Calculated properties

Al5 In1 Sc6 (C2/m), Cd_Al (site 3 of 3), 1-in-10 replacement by EV93 -> density of electronic states g(E) within roughly 0.4 eV on either side of the Fermi level 0.544 states/eV per atom
Rh7 Sn1 (Fm-3m), Sb_Sn, 1-in-4 replacement by BEEF-vdW -> density of electronic states g(E) within roughly 0.4 eV on either side of the Fermi level 1.138 states/eV per atom
B1 Pt1 Rh2 Y1 (P2/m), Zr_Y, 1-in-6 replacement by r2SCAN+SOC -> density of electronic states g(E) within roughly 0.4 eV on either side of the Fermi level 0.321 states/eV per atom
Nb2CSe2, N substituting for C in a sheet, 1 in 9 by PBEsol -> density of electronic states g(E) within roughly 0.4 eV on either side of the Fermi level 0.239 states/eV per atom
B2 PdCu (Pm-3m), Hf substituting for Cu, 25% Hf by HSE06 (remark: doubtful: the average over energy may be far from the value at the Fermi level itself, and can even change the other way) -> density of electronic states g(E) within roughly 0.4 eV on either side of the Fermi level 0.317 states/eV per atom
Ag1 Mg1 Pd1 Sr1 (R3m) by MS-B86bl -> density of electronic states g(E) within roughly 0.4 eV on either side of the Fermi level 0.381 states/eV per atom
CoSbS (P21/c) by revTPSS (remark: doubtful: the average over energy may be far from the value at the Fermi level itself, and can even change the other way) -> density of electronic states g(E) within roughly 0.4 eV on either side of the Fermi level 0.249 states/eV per atom
C2 N2 Ti5 V3 (Cm), Si_C (next to 3 Ti and 3 V), 1-in-4 replacement by MS-B86bl -> density of electronic states g(E) within roughly 0.4 eV on either side of the Fermi level 0.623 states/eV per atom
Au1 Mg1 P1 (P3m1), Mg_Au^{0} (3-fold site), periodic cell with 24 atoms by PBEsol+D3(BJ) -> density of electronic states g(E) within roughly 0.4 eV on either side of the Fermi level 0.192 states/eV per atom
Nb6Al7 (R-3m), Co substituting for Al (6-fold site), 1 in 28 by HSE03 -> density of electronic states g(E) within roughly 0.4 eV on either side of the Fermi level 0.470 states/eV per atom
Fe2 O9 Sr3 Zr1 (P-3m1) by PBEsol -> density of electronic states g(E) within roughly 0.4 eV on either side of the Fermi level 0.312 states/eV per atom, degree of spin polarisation around E_F -26.52 %, maximum local spin moment 2.184 μB
Ga3 Sb3 Y10 (P-62m), H_i^{0}, periodic cell with 32 atoms by HSE06 -> density of electronic states g(E) within roughly 0.4 eV on either side of the Fermi level 0.431 states/eV per atom
Ga1 Ge1 La1 Zn2 (P4/nmm), Ge_Ga^{0}, periodic cell with 40 atoms by r²SCAN -> density of electronic states g(E) within roughly 0.4 eV on either side of the Fermi level 0.238 states/eV per atom
Fe3 Ge1 (Pm-3m) by PBEsol -> density of electronic states g(E) within roughly 0.4 eV on either side of the Fermi level 0.927 states/eV per atom, degree of spin polarisation around E_F -52.24 %, maximum local spin moment 2.140 μB; vs measured: ordered moment = 2.2 μB (for Fe, by magnetisation measurements)
C2 Ta3 (R-3m) by r²SCAN -> density of electronic states g(E) within roughly 0.4 eV on either side of the Fermi level 0.314 states/eV per atom
D88 Zr5Si3, Mo_Zr (8-fold site), 1-in-20 replacement by AM05 -> density of electronic states g(E) within roughly 0.4 eV on either side of the Fermi level 0.557 states/eV per atom
C2 Ge1 Si4 (Cm) by PBEsol -> density of electronic states g(E) within roughly 0.4 eV on either side of the Fermi level 0.202 states/eV per atom
Al3 Nb12 Sn1 (Pmmm), Al_Nb^{0} (site 2 of 5), periodic cell with 32 atoms by HSE06 -> density of electronic states g(E) within roughly 0.4 eV on either side of the Fermi level 0.794 states/eV per atom
Ag7 Cu1 (I4/mmm), O_i^{0}, periodic cell with 32 atoms by PBEsol -> density of electronic states g(E) within roughly 0.4 eV on either side of the Fermi level 0.278 states/eV per atom
Co1 Fe1 Ga2 Hf2 Ir2 (P-4m2), Ga_Fe^{0}, periodic cell with 32 atoms by PBEsol (remark: doubtful) -> density of electronic states g(E) within roughly 0.4 eV on either side of the Fermi level 0.411 states/eV per atom, degree of spin polarisation around E_F -1.93 %, total magnetization of the cell 3.001 μB, maximum local spin moment 1.027 μB
MgPtAs (F-43m), neutral As-on-Pt antisite, 48-atom cell by mBEEF (remark: doubtful) -> density of electronic states g(E) within roughly 0.4 eV on either side of the Fermi level 0.352 states/eV per atom
Pd12 Sn3 W1 (P4/mmm) by r2SCAN+SOC -> density of electronic states g(E) within roughly 0.4 eV on either side of the Fermi level 0.476 states/eV per atom
Nb1 S5 Te1 W2 (Cm) by rVV10 -> density of electronic states g(E) within roughly 0.4 eV on either side of the Fermi level 0.423 states/eV per atom, G_VRH 30.61 GPa, Young's modulus E in the Hill approximation 76.69 GPa, Poisson's ratio (Hill) 0.253
Ag5 Al2 Au5 (C2/m), Ni_Al, 1-in-6 replacement by HSEsol -> density of electronic states g(E) within roughly 0.4 eV on either side of the Fermi level 0.244 states/eV per atom